formula & symmetry & system & method & remark & result & experiment \\
\hline
BaLaZnNbO6 & P1 & neutral O vacancy (site 5 of 6), 40-atom cell & r2SCAN+rVV10 & - & theoretical largest eigenvalue gap in the neighborhood of the Fermi level 1.795 eV; theoretical energy of the lowest unoccupied state relative to the highest occupied state 1.795 eV & - \\
Ga2V2O7(010) slab & C2/m & 12.8 Å slab & DFT-PBEsol & - & magnetic moment 0.18 Bohr magnetons per atom & - \\
CuAlBr4 & C2 & - & DFT-HSE06 & - & median photon energy of the optical transitions 9.576 eV & - \\
Mg2Al2S2Se3 & - & neutral missing Se atom (3-fold site) in a sheet, 36-atom cell, chemical potentials of the pure elements & DFT-r2SCAN & - & formation energy 4.29 eV & - \\
RuAl2 & Fddd & - & DFT-HSE06 & - & lattice parameter along the a axis 4.690 angstrom; unit-cell parameter b 7.968 angstrom; unit-cell edge length c 8.748 angstrom; ρ 6.300 g cm⁻³; average nearest-neighbour interatomic distance 2.559 angstrom; average bond length from Al to its 10 closest atoms 2.639 angstrom & a = 8.011, b = 4.716, c = 8.788 Å (orthorhombic TiSi2 type, ceramic, powder XRD, on the paper's own axes), density 6.206 g/cm³ (X-ray) \\
Ti2ZnAl & P4/mmm & neutral missing Al atom, 32-atom cell, chemical potentials of the pure elements & SevenNet-l3i5 (machine-learned potential) & - & formation energy 2.56 eV & - \\
TiPtNiZn & I-4m2 & (100) surface, 7.6 Å film & DFT-HSE06 & - & theoretical energy gap 0.00 eV & - \\
Co3Ni(10-10) slab & P63/mmc & 8.5 Å slab & DFT-PBEsol & - & magnetic moment 1.45 Bohr magnetons per atom & - \\
LaCu2GeSi & I4mm & - & DFT-HSE06 & - & N(E) within ~0.4 eV of E_F 0.226 states/eV per atom & - \\
Nb3W4Mo4 & - & (100)-oriented slab, approximately 14 Å thick, indexed in the unit cell of the ordered structure & HISS & - & N(E) within ~0.2 eV of E_F 0.414 states/eV per atom & - \\
Ag2SnSTe2 & Cmc21 & - & DFT-r2SCAN & - & ΔE_f -0.20 eV per atom & - \\
Zn2Cr3GaSe8 & R-3m & neutral Ga on the Cr site, 28-atom cell, chemical potentials of the pure elements & MACE-MPA-0 (machine-learned potential) & not the ground state & formation energy 0.35 eV & - \\
In2GaP3 & P-4m2 & - & DFT-r2SCAN & - & lattice parameter along the a axis 4.059 angstrom; unit-cell edge length c 17.36 angstrom; ρ 4.555 g cm⁻³; average nearest-neighbour interatomic distance 2.471 angstrom; average bond length from P to its 4 closest atoms 2.494 angstrom & - \\
H2HgNCl & Pmma & - & DD-RSH-CAM & - & theoretical energy gap 5.01 eV & - \\
WTaAs3 & C2/m & (100) surface, 16.6 Å film & DFT-PBEsol & - & theoretical energy gap 0.00 eV & - \\
La4CoBi2 & I4/mmm & - & DFT-PBEsol & - & lowest optical-branch frequency at the BZ center (negative for an imaginary mode) 48.70 cm^-1 & - \\
Bi2Se3O10 & C2/c & Au on the Se site (4-fold site), 1 in every 6 substituted & DFT (LDA) & doubtful: it includes the strain energy of another functional's geometry & energy of substitution 6.30 eV & - \\
MgLaRh4 & F-43m & neutral Rh on the La site, calculated in a cell of 24 atoms & LAK & - & N(E) within ~0.4 eV of E_F 0.854 states/eV per atom & - \\
LaYIn6 & P-6m2 & neutral Y on the In site (site 2 of 2), 24-atom cell, chemical potentials of the pure elements & DFT-PBEsol & - & formation energy 0.11 eV & - \\
NbMo & P4/nmm & (100) surface, 4.5 Å film & vdW-DF3-opt2 & - & electron work function 4.59 eV & - \\
SrAuP & Pmmm & neutral Au-on-P antisite, 24-atom cell, from the pure elements & PET-OMAD-S (machine-learned potential) & - & formation energy 0.92 eV & - \\
Fe8Si & I4/mmm & (101) surface, 9.3 Å film & DFT-HSE06 & - & electron work function 3.92 eV & - \\
CdZnSeTe & I212121 & neutral Se vacancy (site 1 of 2), 32-atom cell, from the pure elements & PET-OMat-S (machine-learned potential) & - & formation energy 2.79 eV & - \\
Zr2AgSe4 & I41/amd & Au substituting for Ag, 1 in 4 & DFT-PBEsol & - & energy of substitution 0.41 eV & - \\